Calculated properties

Compound & Space group & System & Method & Remark & Result & experiment \\
\hline
Ga4PBi3 & P-43m & on the lattice of Ga4AsBi3 & DFT-HSE06 & - & theoretical E$_{gap}$ 0.00 eV & - \\
Hf2FeSi & Amm2 & - & DFT-HSE06 & doubtful: the cells may be in different spin or electronic states, so their differences needn't come from the stated change & formation energy -0.26 eV per atom & - \\
Ru3OsTe4Se4 & C2/m & - & MACE-MPA-0 (machine-learned potential) & - & average volume per atom 21.4 Å^3/atom & - \\
Pt$_{7}$Cu intermetallic & Fm$\bar{3}$m & [111] axis strained uniaxially by -2% & PET-OMAD-S (machine-learned potential) & - & average volume per atom 14.5 Å^3/atom & unstrained Pt7Cu (Fm-3m): volume = 14.77 Å³/atom (diffraction) \\
VPt intermetallic & P4/mmm & - & MN12-SX & - & theoretical E$_{gap}$ 0.00 eV & - \\
barium lead oxide Ba$_{3}$Pb$_{5}$O$_{8}$ & I4mm & - & rSCAN & - & directionally averaged hole effective mass (harmonic mean) 1.891 m₀; median optical transition energy 5.357 eV & - \\
MgVIr$_{4}$Ga$_{2}$ intermetallic & P4/mmm & - & MACE-MPA-0 (machine-learned potential) & - & B$_{0}$ 221 GPa & - \\
ScFe$_{2}$Ga$_{4}$ intermetallic & I4/mmm & 8 GPa & DFT-PBEsol & - & average volume per atom 13.3 Å^3/atom & - \\
MnGeO$_{3}$ & R32 & - & SevenNet-l3i5 (machine-learned potential) & not the ground state & G$_{VRH}$ 59.91 GPa; modulus of elasticity (Hill average) 161.2 GPa; C$_{11}$ 263.2 GPa; C$_{12}$ 167.9 GPa; C$_{13}$ 107.7 GPa; C$_{33}$ 272.0 GPa & - \\
YTe & P-6m2 & - & DFT-HSE06 & - & theoretical E$_{gap}$ 0.00 eV & YTe (Fm-3m): band gap = 0 eV (a metal, no gap) \\
NiAuSn8 & C222 & - & DFT-r2SCAN & - & longest Sn–neighbour distance in the first coordination sphere 3.256 Å & - \\
VSnS$_{2}$Se$_{2}$ & P$\bar{3}$m1 & - & rev-vdW-DF2 & - & magnetic moment per atom 0.17 Bohr magnetons per atom & - \\
Ni$_{5}$CuGa$_{4}$ intermetallic & P4/mmm & - & DFT-PBEsol & doubtful & ρ$_{calc}$ 8.998 g cm⁻³ & - \\
GaAl7P2As6 & Pm & - & GFN1-xTB (tight binding) & - & average volume per atom 21.8 Å^3/atom & - \\
HfZr3S3Se5 & Cm & - & HSE06+D3 & - & theoretical E$_{gap}$ 1.13 eV & - \\
Ba$_{6}$Zn$_{2}$AgIn$_{3}$ intermetallic & Immm & - & PET-OMat-S (machine-learned potential) & - & B$_{0}$ 23 GPa & - \\